DFT results

Ca4PtAu [No. 123], (101) facet, 4.0 Å slab | PET-OMat-S (machine-learned potential) | surface energy: 0.44 J/m²
Ge2SnF8 [No. 12], free-standing 2D crystal, 1-layer | r2SCAN+rVV10+SOC | cleavage energy: 0.23 J/m²
Ni6In2SnSb [No. 187], Pt atom occupying a Ni lattice site (PtNi) (next to 2 In, 6 Ni and 3 Sb), substitution level 1/24 | DFT-HSE06 | substitution energy: 0.26 eV
MgPtCu4 [No. 216], In atom occupying a Mg lattice site (InMg), substitution level 1/4 | TM (remark: doubtful: the cell isn't fully relaxed) | density of states within about 0.4 eV of the Fermi level: 0.367 states/eV per atom
GaAl4B3N8 [No. 8], neutral vacant Al site (VAl) (site 4 of 4), 32-site supercell | DFT-PBEsol (remark: doubtful: the moment doesn't fit the electron count, so bands are partly filled on this k-mesh) | calculated widest gap near the Fermi level: 3.435 eV | calculated gap between filled and empty levels: 0.000 eV
Ag2ZnF5 [No. 9], In atom occupying a Zn lattice site (InZn), substitution level 1/4 | DFT-PBEsol | mean distance from the doped site to its 6 nearest neighbours: 2.087 Å | change in volume per atom: 2.452 %
SrP [P-62m], Si substituting for P (site 1 of 2), 1 in 18 | CAM-B3LYP (remark: doubtful) | calculated widest gap near the Fermi level: 3.060 eV | calculated gap between filled and empty levels: 3.060 eV
La2PtAl [No. 160] | DFT-PBEsol | volume: 23.8 Å³ per atom
Ca2PtPd3Ga4 [P-4m2], neutral Ga-on-Pd antisite (4-fold site), 30-atom cell, from the pure elements | DFT-HSE06 (remark: doubtful: it includes the strain energy of another functional's geometry) | formation energy: 1.40 eV
Cs2GeAs2 [No. 72], neutral vacant Cs site (VCs), pure-element reservoirs, 30-atom supercell | DFT-HSE06 (remark: doubtful: it includes the strain energy of another functional's geometry) | formation energy: 2.07 eV
LaMnIn5 [No. 123], Hg atom occupying an In lattice site (HgIn) (12-fold site), substitution level 1/20 | WC | density of states within about 0.4 eV of the Fermi level: 0.582 states/eV per atom | spin polarisation near the Fermi level: -28.96 % | net spin moment of the cell: 11.16 μB | largest spin moment on one atom: 3.062 μB
CaTi2O4 [Cmcm], Mo substituting for Ti, 1 in 12 | r2SCAN+rVV10 (remark: doubtful: it includes the strain energy of another functional's geometry) | substitution energy: 3.50 eV
CsMnAs [No. 129], neutral vacant Cs site (VCs), 24-site supercell | DFT-r2SCAN (remark: doubtful: this method may have relaxed the cell to another structure than the given one) | density of states within about 0.4 eV of the Fermi level: 0.485 states/eV per atom
stannite Ag2CdGeSe4, (100) facet, 8.8 Å slab | DFT-r2SCAN | ionization potential: 5.79 eV
AgBiOSe [No. 129], (101) facet, 7.3 Å slab | HSEsol+SOC | calculated band gap: 0.82 eV [experiment: bulk AgBiOSe (P4/nmm): band gap = 0.95 eV (powder, diffuse reflectance)]
Y4Al4O11 [No. 6], neutral native Al interstitial (Al_i), pure-element reservoirs, 38-atom supercell | DFT-HSE06 | formation energy: 7.96 eV
Bi2O2S [Pnnm] | DFT-HSE06 | calculated band gap: 1.58 eV
Sb4Se3Te3, sheet | r2SCAN+D4 | calculated widest gap near the Fermi level: 0.765 eV | calculated gap between filled and empty levels: 0.765 eV
Zr2TiCo3Cu6 [Fmmm] | DFT-r2SCAN | volume: 12.9 Å³ per atom
BaScZn2 [No. 123] | r2SCAN-L | density of states within about 0.2 eV of the Fermi level: 0.689 states/eV per atom | mean Fermi velocity: 4.492 10⁵ m/s
Fe5O8 [C2/m] | DFT-PBEsol | bulk modulus: 196 GPa
Pt2Ag3, (110) film, about 9 Å thick ({210} on the underlying cubic axes), with Au for the outermost Ag | rev-vdW-DF2 | work function: 5.34 eV
ordered SnS0.25Se1.75, free-standing 2D crystal | SCAN+rVV10 (remark: doubtful) | ionization potential: 6.32 eV
YNiO3 [No. 62], (100) facet, 5.5 Å slab | DFT-HSE06 | electron affinity: 5.19 eV
MnAl [Pm-3m], Si substituting for Al, 1 in 16 | DFT-PBEsol | density of states within about 0.4 eV of the Fermi level: 0.971 states/eV per atom | spin polarisation near the Fermi level: -77.04 % | net spin moment of the cell: 28.05 μB | largest spin moment on one atom: 1.750 μB
YIn3Ir4O14 [No. 166] | AM05 | net magnetic moment: 0.00 μB per atom
In2Se [P63/mmc], (0001) surface, 22.5 Å film | r2SCAN-L | density of states within about 0.2 eV of the Fermi level: 0.248 states/eV per atom
alpha-quartz GeO2 [P3121] | EV93 | calculated band gap: 4.03 eV [experiment: band gap = 6.6 eV (hexagonal, quartz type)]
RaMnSbF [No. 129], (100) facet, 9.0 Å slab | SOGGA (remark: not the ground state) | work function: 2.53 eV
YRuO3 [No. 62] | HSEsol | net magnetic moment: 0.20 μB per atom
orthorhombic MgSiN2 [No. 33], Zn atom occupying a Si lattice site (ZnSi), substitution level 1/8 | DFT-PBEsol | net spin moment of the cell: 2 μB | largest spin moment on one atom: 0.313 μB
MnIr2Ni6 [P-1] | DFT-PBEsol (remark: not the ground state) | density of states within about 0.2 eV of the Fermi level: 1.569 states/eV per atom | spin polarisation near the Fermi level: 9.17 % | largest spin moment on one atom: 2.596 μB